DFT results

At the PET-OMAD-S (machine-learned potential) level, GaAl2PAs2 [I-4m2] (remark: without LO-TO splitting) shows a highest phonon wavenumber at q = 0 (without LO–TO splitting) of 410 1/cm. According to LDA, SnPt2S6 [P-31m, trigonal] (+1% isotropic strain within the (0001) plane) has an electron band mass of 0.68 mₑ. At the optB88-vdW level, arsenopyrite (FeAsS) (remark: doubtful) shows a reciprocal of the direction-averaged inverse hole effective mass of 1.403 mₑ. According to PBEsol, ZrGe3Si2N8 [C2, monoclinic] ((001) in-plane biaxial strain of +3%, no out-of-plane cell relaxation) has a mean in-plane stress σ∥ (positive = tensile) of 11.28 GPa. According to PBEsol, Co3AgCuIn [P3m1, trigonal] has a volume of 13 Å3/atom. According to PBEsol, ordered Hf0.25Ti0.75O2 [Immm, orthorhombic] ((001) in-plane biaxial strain of +2.25%, no out-of-plane cell relaxation) has a reciprocal of the direction-averaged inverse hole effective mass of 2.368 mₑ, an E_strain of 20.06 meV per atom and a mean in-plane stress σ∥ (positive = tensile) of 12.92 GPa. At the r2SCAN+SOC level, a 2D slab of HfSe2 (in-plane εxx = εyy = -1%) shows an E_strain of 2.893 meV per atom and an average in-plane stress (tensile positive) of -1.213 N/m. At the PBE level, ZrWTe8 [P422, tetragonal] shows a N(E) within ~0.2 eV of EF of 0.282 states/eV per atom. At the PBE+D3(BJ) level, HgF2 [Fm-3m] shows a volume of 15 Å3/atom. In experiments on it, the volume is 14.17 Å³/atom (diffraction). At the PBE level, Zr9V4Rh [P63/mmc] shows a largest on-site spin moment of 0.000 μ_B. According to PET-OMAD-S (machine-learned potential), Sc2InAlN4 [P4/mmm, tetragonal] has an E_form of -1.2 eV atom⁻¹. According to PET-OMat-S (machine-learned potential), a 2D slab of NiFePBr (uniaxial strain of +0.8% in the sheet plane, transverse to the shortest primitive vector) has an E_strain of 0.237 meV per atom and a σ2D (uniaxial, tensile positive) of 0.294 N/m. At the HSE06 level, a sheet of BiSb3S6 (remark: doubtful: the cells may differ in a second way, such as a distortion that only some of them made, so their differences needn't come from the stated change) shows a calculated bandgap energy of 2.3 eV. According to LDA, CsCl-type CoAl (remark: doubtful) has a mean Fermi speed of 3.082 10⁵ m/s. At the GW (G₀W₀@PBEsol) level, Al3BN4 [P3m1, trigonal] shows a calculated bandgap energy of 6.0 eV. According to PBE+D3(BJ), SbVAs2F2 [P-6m2, hexagonal] (-4.5% isotropic strain within the (0001) plane) has a length of lattice vector a of 2.864 Å, a cell length c of 12.94 Å, a D_calc of 6.512 g/cm³, an average nearest-neighbour interatomic distance of 2.503 Å, a shortest F nearest-neighbour distance of 2.411 Å and a longest F bond length in the first coordination shell of 2.411 Å. At the LDA level, Ga2B4N5P [P3m1, trigonal] (in the Al2B4N5P lattice) shows a N(E) within ~0.4 eV of EF of 0.179 states/eV per atom. At the LDA level, PtPd2NiSi4 [Pm] shows a calculated bandgap energy of 0.0 eV. At the PBEsol level, Co3Cu3Sn2 [Amm2, orthorhombic] (-4.5% isotropic strain within the (001) plane) shows a net spin moment of 0.3 μB per atom. According to PBEsol, Y2InGaO6 [R3, rhombohedral] (applied [1-100]–[0001] shear of +1.5%) has an average nearest-neighbour interatomic distance of 2.075 Å, a shortest Y nearest-neighbour distance of 2.162 Å and a longest Y bond length in the first coordination shell of 2.372 Å. At the LDA level, 2H-YCuO2 (pressure: 12 GPa) shows an electron band mass of 0.69 mₑ. At the PBE level, GaAs shows a bulk elastic modulus of 61 GPa. In the lab, it shows a bulk modulus of 75.5 GPa (300 K, adiabatic). At the PW91 level, Rb4PtPdF12 [R-3m, rhombohedral] shows an electron band mass of 5.15 mₑ. According to PBE, Fe2Pt3Mn3 [P-4m2, tetragonal] (remark: not the ground state) has a net spin moment of 2.2 μB per atom.